First-principles data

According to rVV10, Al₃InSTe₅ (#8) has a formation energy of -0.45 eV atom⁻¹. At the LDA (VWN) level, Ag₂USi₂ (#139) shows a D(E) averaged from about 0.2 eV below to about 0.2 eV above EF of 1.631 states/eV per atom, a spin polarization ratio near the Fermi energy of 72.44 % and a maximum local spin moment of 2.065 μ_B. According to PET-OMat-S (machine-learned potential), Al₄Cu₃La₂Ge (#115) has a formation energy of -0.46 eV atom⁻¹. At the GGA-PBEsol level, UFe2Ge2 (I4/mmm) (+2% uniaxial strain along [001]) (remark: doubtful) shows a net spin moment of 0.17 μ_B/atom. According to HSE, CdCu₂GeTe₄ (#121) (under uniaxial strain of -1% in the [001] direction) has a calculated band gap Eg of 0.68 eV. According to r²SCAN, YInTlLaSe₄ (#10) has an electron effective mass of 0.78 m_0. At the r²SCAN level, Mg₃Co₂Mn (#123) (cell parameters taken from MnCo₂Tl₃) shows a bulk elastic modulus of 35 GPa. According to HSE, fcc Ir (#225) ((110)-plane biaxial strain: +3%, cell clamped out of plane) has a calculated band gap Eg of 0.00 eV. Measurements on unstrained Ir (Fm-3m) find a band gap of 0 eV (a metal, no gap).